DFT-r2SCAN run on LaRuZn in P-62m, (10-10) surface, 12.0 Å film finished: specific surface energy = 1.09 J/m2
DFT-HSE06 run on PdAg in P-6m2 finished: electronic density of states near the Fermi level (within about 0.4 eV) = 0.337 states/eV per atom
AM05 run on La2Au3ZnGa4 in P-4m2, In substituting for Ga (site 1 of 3), 1 in 16 (remark: doubtful: it includes the strain energy of another functional's geometry) finished: energy of substitution = 0.38 eV
DFT-r2SCAN run on Mg4Au3Cu(11-20) surface in R-3m, thickness t = 11.4 Å finished: specific surface energy = 0.95 J/m2
DFT-HSE06 run on cubic SnO2 in Pa-3 finished: calculated largest energy gap near the Fermi level = 2.576 eV, calculated gap between the highest occupied and lowest unoccupied levels = 2.576 eV; vs experiment: SnO2 (P42/mnm): band gap 3.6 eV (300 K, optical)
DFT-HSE06 run on ordered Hf0.5Ti0.5SiO4 in Immm finished: calculated band gap = 3.10 eV
DFT-r2SCAN run on Zr3Cr2N5(1 0 0) surface in C2/m, thickness t = 4.4 Å (remark: doubtful: the cell isn't fully relaxed) finished: magnetic moment = 0.81 Bohr magnetons per atom
PBEsol0 run on Be2Si2NAs3 in C2 finished: optical absorption threshold at 10 per micron = 3.435 eV, reflectance (589 nm) = 26.59 %, index of refraction n for 589 nm light = 3.129, extinction coefficient at 589 nm = 0.002, index of refraction n for 193 nm light = 2.797, extinction coefficient at 193 nm = 2.738
DFT-r2SCAN run on Ni3Zn4 in P63/m, neutral vacancy on the Ni sublattice (V_Ni), Ni-rich limit, 28-atom supercell finished: formation energy E_f = 0.99 eV
r²SCAN+D3(BJ)-ATM run on TaNbWSi6(1 0 0) surface in Fmm2, thickness t = 9.2 Å finished: specific surface energy = 2.44 J/m2
DFT-HSE06 run on La2Pd2PAsO2 in P4mm finished: electronic density of states near the Fermi level (within about 0.4 eV) = 0.300 states/eV per atom
DFT-r2SCAN run on ZrPd4Al3 in R-3m finished: electronic density of states near the Fermi level (within about 0.2 eV) = 0.540 states/eV per atom
HSE12s run on Sn3Ge4C in P3m1, neutral vacancy on the Sn sublattice (V_Sn) (site 1 of 3), 32 atoms per supercell finished: electronic density of states near the Fermi level (within about 0.4 eV) = 0.164 states/eV per atom
r²SCAN+D3(BJ)-ATM run on Zn2Cd4S5Se in P1 finished: effective mass of electrons = 0.16 m0
mBEEF run on BaPbF6 in R-3, (11-20) surface, 7.4 Å film finished: ionisation energy = 9.98 eV
DFT-PBEsol run on Cu2Al, film with its surfaces parallel to the (001) planes, ~11 Å thick finished: unit-cell parameter a = 3.643 Å, b = 3.643 Å, average nearest-neighbor distance = 2.544 Å, height difference Δz between the highest and lowest atoms = 9.209 Å